Calculated properties

| compound | space group | case | theory | remark | result | observed |
|---|---|---|---|---|---|---|
| rock-salt BaS | Fm-3m | +2% uniaxial strain along [110] | PET-OMAD-S (machine-learned potential) | without LO-TO splitting | highest optical phonon frequency at Γ 147 cm-1 | unstrained BaS (Fm-3m): highest zone-centre phonon = 150 cm⁻¹ (infrared reflection TO mode) |
| wurtzite InSb | P6$_{3}$mc, #186 | - | PET-OMat-S+D3(BJ) (machine-learned potential) | - | G$_{Hill}$ 16.73 GPa; Hill-averaged Young's modulus 43.70 GPa; stiffness matrix element C11 61.59 GPa; stiffness matrix element C12 31.85 GPa; stiffness matrix element C13 17.87 GPa; stiffness matrix element C33 80.39 GPa | InSb (F-43m): shear modulus = 23 GPa (isotropic average); InSb (zincblende, F-43m): Young's modulus = 61.9 GPa (isotropic polycrystal average) |
| Mo$_{3}$P | I$\bar{4}$2m, #121 | - | DFT (PBE) | doubtful: it includes the strain energy of another functional's geometry | ΔH$_{f}$ -0.36 eV atom⁻¹ | - |
| Fe$_{3}$GaN | Pm$\bar{3}$m, #221 | - | PET-OMat-S (machine-learned potential) | - | polycrystalline longitudinal sound velocity 6.039 km s⁻¹; polycrystalline shear wave velocity 3.769 km s⁻¹; θ$_{D}$^el 568.8 K | - |
| InGa2BAs4 | P3m1 | - | PET-OMat-S (machine-learned potential) | - | lowest Γ-point phonon frequency excluding acoustic modes (imaginary reported as negative) 11.06 cm-1 | - |
| WSnSe4 | P3m1 | - | r2SCAN+rVV10 | - | calculated density 7.235 g/cm3; average nearest-neighbour interatomic distance 2.620 Å; length of lattice vector a 3.617 Å; lattice constant c 12.53 Å; average distance from the Se site to its 3 nearest neighbors 2.620 Å | - |
| BiPd | Cmc21 | +1.6% biaxial strain in the (100) plane, other dimensions held | DFT (PBEsol) | - | average nearest-neighbour interatomic distance 2.866 Å; shortest Bi–neighbor distance in the first coordination shell 2.864 Å; maximum first-shell Bi–neighbour separation r$_{max}$ 3.359 Å | - |
| ordered Cd$_{0.75}$Zn$_{0.25}$F$_{2}$ | - | 2D sheet | AM05 | - | conduction band minimum below the vacuum level 4.61 eV | - |